Calculated properties

formula, space group, case, method, volume per atom [Å3/atom], observed
MgSc2N2F2, F-43m, -, r2SCAN, 13, -
ordered Hf0.5Zr0.5O2, P-4m2, -, AM05, 11, -
RuCo6Ni, Pm, -0.75% uniaxial strain along [001], PBEsol, 11, -
CoNi2Si6, P-3m1, -1.5% biaxial strain in the (0001) plane, PBEsol, 12, -
ordered MoS1.5Se0.5, P3m1, +1.5% biaxial strain in the (0001) plane, PBE+D3(BJ), 18, -
HfWTi2O8, C222, -, PBEsol, 12, -
Ti7Nb, Im-3m, -, PBE, 17, -
51R-silicon carbide, -, +4.5% biaxial strain in the (0001) plane, Tersoff (force field), 11, "unstrained SiC (51-layer polytype, R3m): volume 10.34 Å³/atom (diffraction)"
ordered PtSe1.5Te0.5, P-3m1, +1% biaxial strain in the (0001) plane, r2SCAN+D3(BJ), 22, -
SrHfZn6Ge3, P-6, -, PBEsol, 17, -
Zr2CN, P4/mmm, -3% uniaxial strain along [001], PBEsol, 12, -
LaLuAl2O6, I-42m, -, r2SCAN, 10, -
ordered Si0.5Ge0.5, Pmma, +1.2% biaxial strain in the (100) plane, MACE-MPA-0 (machine-learned potential), 22, -
Ga5AlN6, P31m, +4.5% biaxial strain in the (0001) plane, GFN1-xTB (tight binding), 14, -
Ni3Au2Cd3, Pmmm, +1.6% biaxial strain in the (001) plane, PBE, 16, -
α-quartz SiO2, P3221, +2% biaxial strain in the (0001) plane, WC, 13, unstrained SiO2 (P3221): volume 12.56 Å³/atom (diffraction)